Task: estimate the WC result for TaPtSi (space group F-43m).
Answer: incompressibility 198 GPa

Q: What does EAM (force field) give for hcp Fe (space group P63/mmc)?
A: The incompressibility is 130 GPa.
In experiments on Fe (Im-3m), the bulk modulus is 168 GPa (293 K).

Q: What does LDA give for rutile hafnium(IV) oxide?
A: The incompressibility is 243 GPa.
In experiments on HfO2 (PbCl2 type, Pnma), the bulk modulus is 340 GPa.

Q: What does GGA-PBE give for CdZnSe2 (space group P3m1) (on the lattice of CdZnS2)?
A: The incompressibility is 90 GPa.

Q: What does RPBE give for platinum monosilicide (PtSi) (space group Pm-3m, No. 221)?
A: The incompressibility is 176 GPa.

Task: estimate the GFN1-xTB (tight binding) result for CSi2 (space group Imma) (remark: doubtful: it relaxed to a cell whose proportions differ from the given one's by over 8%).
Answer: incompressibility 130 GPa

Q: What does PET-OMat-S (machine-learned potential) give for PtAgRhAl (space group Pmmm, No. 47)?
A: The incompressibility is 174 GPa.

Q: What does r²SCAN give for Mg4TiSiO8 (space group F-43m, No. 216)?
A: The incompressibility is 175 GPa.

Q: What does LDA give for platinum diarsenide (PtAs2) (space group C2/c, No. 15)?
A: The incompressibility is 110 GPa.
When PtAs2 (cubic pyrite, Pa-3) is measured, the bulk modulus is 224 GPa (powder, synchrotron X-ray diffraction in diamond anvil cell).

Q: What does PW91 give for Li3Zn (space group Fm-3m, No. 225)?
A: The incompressibility is 24 GPa.

Task: estimate the GGA-PBEsol result for InScO3 (space group R32, No. 155).
Answer: incompressibility 171 GPa

Task: estimate the optB88-vdW result for aluminium nitride (AlN) (space group F-43m, No. 216).
Answer: incompressibility 192 GPa
As measured, AlN (wurtzite, P63mc) has a bulk modulus of 208 GPa.

Task: estimate the r²SCAN result for Zr4CN3 (space group Pm-3m, No. 221) (under an applied pressure of 7.5 GPa).
Answer: incompressibility 287 GPa

Q: What does SevenNet-0 (machine-learned potential) give for TaZrW2 (space group P2/m, No. 10)?
A: The incompressibility is 181 GPa.

Q: What does SevenNet-l3i5 (machine-learned potential) give for Ba2PbSnO6 (space group P4/mmm, No. 123)?
A: The incompressibility is 116 GPa.

Task: estimate the revPBE result for B1 hafnium(IV) carbide.
Answer: incompressibility 238 GPa
Experiment gives it a bulk modulus of 241 GPa (298 K).

Q: What does CHGNet 0.3.0 (machine-learned potential) give for ScAl2 (space group Fd-3m, No. 227) (keeping the DyAl2 lattice)?
A: The incompressibility is 46 GPa.

Task: estimate the GFN1-xTB (tight binding) result for ordered GaP0.2As0.8 (space group R3m, No. 160).
Answer: incompressibility 59 GPa

Task: estimate the MACE-MPA-0 (machine-learned potential) result for Fe4Co3Mn (space group Cmmm, No. 65).
Answer: incompressibility 179 GPa

Q: What does SevenNet-l3i5 (machine-learned potential) give for Sc2ZnO4 (space group R3m)?
A: The incompressibility is 149 GPa.

Task: estimate the PET-OMAD-S (machine-learned potential) result for Hf3CN2 (space group P2_1/m, No. 11).
Answer: incompressibility 252 GPa

Q: What does GGA-PBEsol give for YHg (space group Pm-3m, No. 221)?
A: The incompressibility is 74 GPa.

Task: estimate the PW91 result for ordered AlSb0.25As0.75 (space group P-43m, No. 215).
Answer: incompressibility 62 GPa

Q: What does GGA-PBEsol give for Co2ZrGa Heusler alloy?
A: The incompressibility is 183 GPa.